When Cd4HgTe2Se3 (space group Cm) (+1.5% biaxial strain in the (100) plane) is calculated with GGA-PBEsol, the volume is 31.2 Å³/atom.

When Bi₂TeO₆ (space group Cmce) (P = 3 GPa) is calculated with HSE, the onset of strong absorption (10 per μm) is 4.154 eV, the reflectance at 589 nm is 15.38 %, the refractive index at 589 nm is 2.291, the extinction coefficient at 589 nm is 0.000, the refractive index at 193 nm is 2.912 and the extinction coefficient at 193 nm is 1.214.

When BaPbTi₂O₆ (space group Amm2) (under uniaxial strain of +2.4% in the [010] direction, other dimensions fixed) is calculated with HSE03, the calculated band gap is 3.50 eV.

We ran HSE on Mo5Ru (space group C2/m) and found that its density of states within about 0.2 eV of the Fermi level is 0.575 states/eV per atom.

We ran GGA-PBEsol on CuAl3As2Se2 (space group P-4m2) and found that its bulk modulus is 73 GPa.

We ran rMS-RPBEl on CGe₁₃Si₂ (space group P3m1) (biaxial ε∥ = +2%, (0001) plane) and found that its density of states within about 0.4 eV of the Fermi level is 0.066 states/eV per atom.

Experiment gives ScCo2Sn (Fm-3m) an ordered moment of 0.55 μB (for Co, magnetization at 5 K). We ran HSE12s on ScCo₂Sn (space group Pm3̄m) and found that its density of states within about 0.4 eV of the Fermi level is 0.418 states/eV per atom, its spin polarisation near the Fermi level is -30.49 % and its largest spin moment on one atom is 1.713 μB.

When Ca₃Hf₂S₇ (space group I4/mmm) is calculated with r2SCANh, the calculated smallest direct gap is 1.736 eV.